Computed values

zinc-blende AlAs in F-43m, +1.6% biaxial strain in the (110) plane
functional: GW (G0W0@PBEsol)
theoretical band gap: 1.86 eV
lab value: unstrained AlAs (F-43m): band gap 2.16 eV (approximate)

cotunnite (lead chloride), +4.5% equibiaxial strain in (001), other strain components zero
functional: PBE0@PBE
theoretical band gap: 5.37 eV
lab value: PbCl2 (Pnma): band gap 4.86 eV (probably a direct gap, at an unstated temperature, from optical spectra, on microcrystals embedded in NaCl)

AgHgAsS₃ in Cc, biaxial ε_∥ = -0.8%, (010) plane
functional: DFT-LDA
theoretical band gap: 1.11 eV
lab value: unstrained AgHgAsS3 (Cc): optical gap 1.9 eV (at an unstated temperature)

epsilon-gallium telluride
functional: HSE06+D3(BJ)
theoretical band gap: 0.92 eV
lab value: GaTe (monoclinic layered, C2/m): band gap 1.66 eV (photoluminescence)

GaAlBP₃ in C222₁, under +4.5% shear between [010] and [001]
functional: revTPSS
theoretical band gap: 1.06 eV

bismuth selenide, nanosheet
functional: HSE06@PBE
theoretical band gap: 1.69 eV

Zr₃Co₃Ge₂Si in P6̄
functional: DFT (PBEsol)
theoretical band gap: 0.00 eV

GeSiN₂O in P2₁
functional: DFT (r2SCAN)
theoretical band gap: 4.47 eV

Ga₂AlP₃ in Imm2
functional: DFT (PBEsol)
theoretical band gap: 1.55 eV

AlSiGeNbO₈ in I4̄m2
functional: revTPSS
theoretical band gap: 3.41 eV

LiBaB3S6 in Cc, +3% biaxial strain in the (001) plane, other dimensions held
functional: HSE06@PBE
theoretical band gap: 3.98 eV

BaSrCuO₃ in Imm2, -2.25% equibiaxial strain in (001), other strain components zero
functional: DFT-LDA
theoretical band gap: 0.00 eV

ordered In₀.₅Al₀.₅Sb in R3m
functional: HSE06@PBE
theoretical band gap: 0.78 eV

Fe7Ni in C2/m
functional: DFT (PBEsol)
theoretical band gap: 0.00 eV

ordered W₀.₂₅Mo₀.₇₅S₁.₅Te₀.₅ in Imm2, biaxial ε_∥ = +3%, (010) plane
functional: hybrid DFT (HSE06)
theoretical band gap: 0.40 eV

ordered Mg₀.₂Cd₀.₄Zn₀.₄S in R3m, 2 GPa
functional: HSE06+D3(BJ)-ATM
theoretical band gap: 2.69 eV